Computed values

formula, space group, case, theory, remark, result, experiment
Ag3NbS2Se2, "Cmm2, #35", -, PET-OMat-S (machine-learned potential), -, average volume per atom 29.1 Å3/atom, -
Ti3V3C4Si2, "P3m1, #156", -, DFT-PBEsol, -, average volume per atom 11.0 Å3/atom, -
RbK2NaCl4, "P2/m, #10", -, DFT-r2SCAN, -, lowest zone-centre optic mode frequency (negative when imaginary) 52.80 cm^-1; average ε_∞ 2.286; direction-averaged n(0) 1.512, -
Sc2Al3, "P4/m, #83", -, DFT-HSE06, -, electronic density of states near the Fermi level (within about 0.2 eV) 0.442 states/eV per atom, -
MgHfN2, "R-3m, #166", under uniaxial strain of -1% in the [0001] direction, DFT-r2SCAN, -, lattice parameter along the a axis 3.177 Å; length of lattice vector c 15.15 Å; crystal density 8.682 g/cc; nearest-neighbor distance averaged over all atoms 2.209 Å; d_min(Hf–first shell) 2.191 Å; longest center-to-vertex distance in the Hf coordination polyhedron 2.191 Å, -
ordered PbS0.8Te0.2, "I-4m2, #119", -, DFT-PBEsol, -, calculated E_g (direct) 0.393 eV, -
InSnSb, "F-43m, #216", -, DFT-PBEsol, -, maximum zone-centre vibrational frequency of the computational cell 109.6 cm^-1, -
KLaSn2O6, "Imm2, #44", -, DFT-PBEsol, -, heat of formation -2.21 eV per atom, -
V3PdCu, "I4mm, #107", -, PET-OMat-S (machine-learned potential), -, lowest zone-centre optic mode frequency (negative when imaginary) 125.5 cm^-1, -
MoSi2-type Ti2Pd, -, "[100] axis strained by -2.25%, remaining dimensions unchanged", DFT-HSE06, -, electronic density of states near the Fermi level (within about 0.2 eV) 0.471 states/eV per atom; average electron speed at the Fermi level 5.652 10⁵ m/s; strain energy 7.214 meV atom⁻¹; uniaxial normal stress (compression negative) -6.372 GPa, -
LuAlWO6, "P312, #149", -, DFT-PBEsol, -, lowest zone-centre optic mode frequency (negative when imaginary) 121.5 cm^-1; average ε_∞ 4.710; orientation-averaged phonon thermal conductivity at 300 K 6.561 W/m·K; lattice contribution to the c-axis thermal conductivity at 300 K 6.307 W/m·K; average lattice thermal conductivity of the isotopically pure crystal at 300 K 6.574 W/m·K; direction-averaged n(0) 2.170, -
TiWCrC3, "P3m1, #156", -, DFT-HSE06, -, elastic stiffness constant C13 177.9 GPa; elastic stiffness constant C33 434.5 GPa; elastic stiffness constant C44 146.3 GPa; highest spin moment of any atom 2.454 μB; Poisson's ratio (Voigt–Reuss–Hill average) 0.261; longitudinal acoustic velocity (polycrystalline average) 7.502 km s⁻¹, -
Hf3TaN3, R3m, -, HSEsol, -, average volume per atom 12.6 Å3/atom, -
ordered PtS1.5Te0.5, "P3m1, #156", -, AM05+SOC, -, electronic density of states near the Fermi level (within about 0.2 eV) 0.207 states/eV per atom, -
Cd2PtAg, "Pmmm, #47", -, optB88-vdW, -, heat of formation -0.19 eV per atom, -
TaNbMn2, P4/mmm, -, r2SCAN+rVV10, -, electronic density of states near the Fermi level (within about 0.2 eV) 0.270 states/eV per atom; average electron speed at the Fermi level 5.250 10⁵ m/s, -
ordered Mg0.2Zn0.8O, "C2/m, #12", -, rigid-ion Morse (force field), without LO-TO splitting, ω_max(Γ) 670 cm^-1, -
CuAlSTe, I212121, -, DFT-PBEsol, -, heat of formation -0.50 eV per atom, -
zinc blende CdSe, -, "[110] axis strained by +3%, remaining dimensions unchanged", DFT-PBEsol, -, lowest zone-centre optic mode frequency (negative when imaginary) 156.4 cm^-1, -
CdZn3O4, Amm2, -, PBEsol+D3(BJ), -, hole effective mass (harmonic mean over directions) 0.284 mₑ, -
NaZrAsO5, C2/c, -, SevenNet-0 (machine-learned potential), without LO-TO splitting, ω_max(Γ) 875 cm^-1, -
BiTaSe4, "I41/a, #88", -, DFT-PBEsol, doubtful, average ε_∞ 21.31; direction-averaged n(0) 4.616, -
La2Y2O4TeSe, "Amm2, #38", -, DFT-PBEsol, -, hole effective mass (harmonic mean over directions) 0.536 mₑ; arithmetic mean of the Voigt and Reuss shear moduli 27.07 GPa; aggregate Young's modulus Y (VRH) 73.02 GPa; maximum zone-centre vibrational frequency of the computational cell 572.5 cm^-1; enthalpy of mixing ΔH_mix from the I4mm end members LaYO2Te and LaYO2Se 6.612 meV atom⁻¹; Poisson's ratio (Voigt–Reuss–Hill average) 0.348, -
In2GaBAs4, "Pmm2, #25", -, PBEsol+D4, -, Debye temperature (elastic) 299.6 K, -
B1 CdS, -, under uniaxial strain of +1.5% in the [001] direction, DFT-PBEsol, -, average volume per atom 19.8 Å3/atom, unstrained CdS (F-43m): volume 24.81 Å³/atom (diffraction)
CsNbCl6, "R-3, #148", external pressure of 4 GPa, DFT-PBEsol, without LO-TO splitting, ω_max(Γ) 379 cm^-1, -
Cs4AuHCl2, "P2/m, #10", -, DFT-PBEsol, -, lowest zone-centre optic mode frequency (negative when imaginary) 23.87 cm^-1; average ε_∞ 2.980; direction-averaged n(0) 1.726, -
LuZrRu2, "Fm-3m, #225", -, rSCAN, -, electronic density of states near the Fermi level (within about 0.4 eV) 0.432 states/eV per atom, -
BaIn2O4, "Fd-3m, #227", -, DSH, -, calculated E_g 4.29 eV, "BaIn2O4 (monoclinic, P21/c): band gap 2.8 eV (powder, diffuse reflectance)"
delafossite PdCoO2, R-3m, -0.75% uniaxial strain along [1-100], DFT-r2SCAN, -, lattice parameter along the a axis 2.812 Å; length of lattice vector c 17.77 Å; crystal density 8.038 g/cc; nearest-neighbor distance averaged over all atoms 1.916 Å; d_min(Pd–first shell) 2.000 Å; longest center-to-vertex distance in the Pd coordination polyhedron 2.000 Å, "unstrained PdCoO2 (delafossite 3R, R-3m): a = 2.831, c = 17.746 Å (hexagonal setting, powder X-ray diffraction)"
Ta8Al, I4/mmm, -, BEEF-vdW, without LO-TO splitting, ω_max(Γ) 296 cm^-1, -
Zr2MgIn, Pmmm, -, DFT-PBEsol, -, bulk modulus 88 GPa, -